DFT results

## Ba2RhNbO6 (barium rhodium niobium oxide) (P-6m2, No. 187)
DFT (r2SCAN) results
average volume per atom: 14.3 A^3/atom

## BaMnSbAs (Cmcm, No. 63)
DFT (r2SCAN) results
average volume per atom: 28.1 A^3/atom

## GdLuO3 (Pnma)
DFT (r2SCAN) results
calculated lowest direct bandgap: 3.02 eV

## cubic double perovskite Sr2CoIrO6
DFT (r2SCAN) results
net magnetic moment μ: 0.60 μB per atom

## GaCrWO6 (gallium chromium tungsten oxide) (P321, No. 150)
r2SCAN+U results
calculated bandgap energy: 2.58 eV

## Na3SbO4 (P2/c)
the RPA on the volume (on PBEsol's orbitals) results
RPA equilibrium volume: 12.23 A^3/atom
expt.: volume = 12.21 Å³/atom (diffraction)

## Eu-Ga compound EuGa4 (I4/mmm, No. 139)
DFT (r2SCAN) results
largest local moment: 6.86 μ_B
Js: 0.80 T
magnitude of the spin polarization at the Fermi level: 36 %
min(E_non-FM) − EFM: 0.0 meV per magnetic atom
expt.: saturation moment per atom = 1.4 μB (BaAl4-type tetragonal, single crystal, in a saturating field, 2 K, isothermal magnetisation)

## BiAsPoSe2 (P2_1/c, No. 14)
hybrid DFT (HSE06) results
calculated lowest direct bandgap: 1.19 eV

## SnGeS2 (P2_1/c, No. 14)
r2SCAN+rVV10 results
average volume per atom: 22.9 A^3/atom

## Os3Sb2As4 (P2_1/c, No. 14), no spin
DFT (r2SCAN) results
average volume per atom: 18.6 A^3/atom

## Mg-Zr compound MgZr (P6_3/mmc, No. 194)
r2SCAN+rVV10 results
net magnetic moment μ: 0.00 μB per atom

## Ba2FeSbO6 (P4/mmm, No. 123)
DFT (r2SCAN) results
net magnetic moment μ: 0.00 μB per atom

## Na2Pb3Se5 (sodium lead selenide) (C2/m, No. 12)
DFT (r2SCAN) results
calculated density: 6.58 g/cm3
E_coh per atom: 3.08 eV atom⁻¹
Fermi-level density of states: 0.557 per eV per atom

## AgCuSe (silver copper selenide) (Cmcm, No. 63)
DFT (r2SCAN) results
calculated density: 6.92 g/cm3
E_compound − E_competing phases: 42 meV per atom
E_coh per atom: 3.21 eV atom⁻¹
expt.: AgCuSe (eucairite): density = 7.7 g/cm³

## CsNb3Sb5 (cesium niobium antimonide) (P6/mmm, No. 191)
DFT (PBE) results
average volume per atom: 31.5 A^3/atom

## Rb2Zr(BO3)2 (R-3m, No. 166)
r2SCAN+rVV10 results
calculated density: 4.22 g/cm3
E_coh per atom: 6.26 eV atom⁻¹

## Sr2SiSe4 (Ama2, No. 40)
DD-RSH-CAM with spin-orbit coupling results
offset of the lowest direct gap above the band gap calculated with DD-RSH-CAM: 0.00 eV

## Cs2KAg2Cl5 (cesium potassium silver chloride) (Immm, No. 71)
hybrid DFT (HSE06) results
calculated lowest direct bandgap: 4.31 eV
calculated density: 3.48 g/cm3

## hexagonal La2O3 (P-3m1, No. 164)
DFT (r2SCAN) results
calculated bandgap energy: 4.22 eV
expt.: band gap = 6.0 eV (approximate)

## Rb3NiCl5 (rubidium nickel chloride) (P6_3/mcm, No. 193)
r2SCAN+U results
average volume per atom: 27.7 A^3/atom

## K2CuTaSe4 (potassium copper tantalum selenide) (Fddd, No. 70)
hybrid DFT (HSE06) results
calculated bandgap energy: 2.92 eV

## LiYTe2 (lithium yttrium telluride) (Fd-3m, No. 227)
hybrid DFT (HSE06) results
calculated bandgap energy: 1.63 eV

## K3P (potassium phosphide) (P6_3/mmc, No. 194)
an optimally tuned hybrid (PBE-based) results
calculated direct–fundamental bandgap difference (optimally tuned hybrid functional): 0.06 eV
tuned amount of Fock exchange in the short range: 24.9 %
spread Ω of the Wannier function used in the optimal tuning: 3.64 Å²

## LiPdF3 (lithium palladium fluoride) (R3c, No. 161)
DFT (r2SCAN) results
average volume per atom: 11.8 A^3/atom